Calculated properties

r2SCAN predicts that hexagonal SrPdIn (space group P-62m, no. 189) has a computed band gap of 0.0 eV.
HSE12 gives a (0 1 0)-oriented monoclinic Fr2Na3Br5 surface (space group C2/m, no. 12) (thickness t = 7.0 Å) a computed band gap of 4.9 eV.
HSE06 gives ZrCuAl (space group P-6m2) a computed band gap of 0.0 eV.
HSEsol predicts that orthorhombic NaIO3 (space group Pnma, no. 62) has a computed band gap of 5.2 eV.
r2SCAN+rVV10 gives the (111) surface of Fr2WBr6 (space group Fm-3m) (18.5 Å film) a computed band gap of 0.0 eV.
r2SCAN+D3(BJ) gives NbV3O10 (space group Pm) a computed band gap of 1.7 eV.
HSE06 predicts that monoclinic Pd2In (space group C2/m, no. 12) has a computed band gap of 0.0 eV.
HSE06 predicts that tetragonal VRu8 (space group I4/mmm, no. 139) has a computed band gap of 0.0 eV.
In the lab, Sr2Nb2O7 (phase not stated) shows a band gap of 3.9 eV (indirect, with tail to 3.4 eV, photoelectrolysis quantum efficiency). r2SCAN predicts that Sr2Nb2O7 (space group C2/m) has a computed band gap of 4.5 eV.
LDA gives AlB4P3Sb2 (space group R3m) a computed band gap of 0.3 eV.
HSEsol predicts that a sheet of Hf2S2SeTe (space group Pm) (1 layer) has a computed band gap of 0.4 eV.
Measurements on bulk Ta2Ge (phase not stated) find a band gap of 0 eV (a metal, no gap). PBEsol gives the (101) surface of Ta2Ge (space group I4/mcm) (10.0 Å film) a computed band gap of 0.0 eV.
HSE06 predicts that a (0 1 0)-oriented orthorhombic MnFe2Ni3 surface (space group Amm2, no. 38) (thickness t = 3.4 Å) has a computed band gap of 0.0 eV.
HSE06 gives a (100) film of V3Rh7 (about 13 Å thick ({110} on the underlying cubic axes), with Pt for the outermost Rh) a computed band gap of 0.0 eV.
HSE06 predicts that orthorhombic FeNi5Pt8In2 (space group Fmmm, no. 69) has a computed band gap of 0.0 eV.
DD-r2SCANH+SOC gives orthorhombic La4HF3Cl8 (space group Imm2, no. 44) a computed band gap of 7.0 eV.
HSE06 gives a sheet of CoSeS (space group P3m1) (1 layer) a computed band gap of 0.0 eV.
r2SCAN gives a (010) surface slab of LaNi2Zn5 (thickness: approx. 7 Å, indexing: ordered cell, substitution: Hg for outermost Zn) a computed band gap of 0.0 eV.
As measured, Rb2TeBr6 (Fm-3m) has an optical gap of 2.07 eV (powder, UV-visible absorption edge). HSEsol predicts that tetragonal Rb2TeBr6 (space group I4/m, no. 87) has a computed band gap of 2.8 eV.
When Ag2GeTe3 (phase not stated) is measured, the band gap is 0.25 eV (electrical). WC predicts that Ag2GeTe3 (space group Cm) has a computed band gap of 0.0 eV.
HSE06 gives a (0 0 1)-oriented monoclinic LaAl3O6 surface (space group C2/c, no. 15) (thickness t = 5.4 Å) a computed band gap of 5.0 eV.
evGW0@r2SCAN gives monoclinic B3AlNAsP2 (space group Pm, no. 6) a computed band gap of 1.0 eV.
r2SCAN+SOC gives tetragonal Sc2SbTe (space group P4/mmm, no. 123) a computed band gap of 0.0 eV.
r2SCAN gives Rh2ZnIn2 (space group P4/mbm) a computed band gap of 0.0 eV.
rVV10 gives a freestanding sheet of monoclinic HfTeSe4 (space group P2/m, no. 10) (2-layer slab) a computed band gap of 1.0 eV.
HSE06 gives monoclinic Ba2SiSe5 (space group Cm, no. 8) a computed band gap of 1.8 eV.
vdW-DF-cx gives a (1 1 0)-oriented cubic TiMo2Al surface (space group F-43m, no. 216) (thickness t = 4.4 Å) a computed band gap of 0.0 eV.
r2SCAN gives monoclinic ordered In0.5Ga1.5AlN2P (space group C2, no. 5) a computed band gap of 0.1 eV.
HSE06 predicts that a (110) film of ScNi (about 9 Å thick, with Pd for the outermost Ni) has a computed band gap of 0.0 eV.
AM05 gives monoclinic TiV5 (space group P2/m, no. 10) a computed band gap of 0.0 eV.
HISS+SOC gives monoclinic ordered GaTe0.25S0.75 (space group Cm, no. 8) a computed band gap of 2.3 eV.
In experiments on bulk NbO2 (I41/a), the band gap is 0.88 eV. PBEsol+DMFT gives the (001) surface of NbO2 (space group P21/c) (5.1 Å film) a computed band gap of 1.0 eV.